Simulation summary

r2SCAN gives monoclinic ZrMoO4 [No. 14] a crystal density of 5.82 g/cc and a cohesive energy of 6.58 eV per atom. r2SCAN gives the (21-30) trigonal Li2NiN surface [No. 164] an E_surf of 0.7 J/m^2. r2SCAN predicts that orthorhombic RbPO3 [No. 63] has an E_f of -2.4 eV per atom. Measurements on RbPO3 (P21/c) find a formation enthalpy of -1237 kJ/mol, or -2.565 eV/atom (298.15 K, National Bureau of Standards evaluation of decomposition pressures). r2SCAN+DMFT at 600 K with a fixed double counting gives orthorhombic LuFeC2 [No. 38] (double counting: fixed, bands: r2scan, kelvin: 600) a share of the density of states projected onto magnetic ions at the poorer gap edge in dynamical mean-field theory (0 if there is no gap or a wide band sets it) of 0.00 %. r2SCAN gives MnMo3N2 [Imm2] a crystal density of 8.79 g/cc, an energy relative to competing phases of 115 meV per atom, a cohesive energy of 5.27 eV per atom and a DOS at the Fermi level of 0.50 per eV per atom. r2SCAN gives CaMo3P [P4/nmm] a crystal density of 6.73 g/cc, an energy relative to competing phases of 165 meV per atom, a cohesive energy of 4.85 eV per atom and a DOS at the Fermi level of 0.49 per eV per atom. r2SCAN+U gives the (101) surface of CsFeO2 [Pnma] (remark: may be polar) an E_surf of 0.8 J/m^2. r2SCAN+rVV10 predicts that tetragonal PNO5 [No. 82] has a crystal density of 2.24 g/cc, an energy relative to competing phases of 56 meV per atom and a cohesive energy of 4.36 eV per atom. r2SCAN gives orthorhombic perovskite BaZrS3 an electronic contribution to the dielectric constant from r2SCAN of 8.26. r2SCAN predicts that YGe3N5 [P21] has a net spin moment of 0.0 μB per atom. r2SCAN gives Hf2GeO6 [P21/c] a net spin moment of 0.0 μB per atom. r2SCAN gives the (1 1 0) cubic Cs3AgO surface [No. 221] (remark: perhaps lowered by a distortion) an E_surf of 0.1 J/m^2.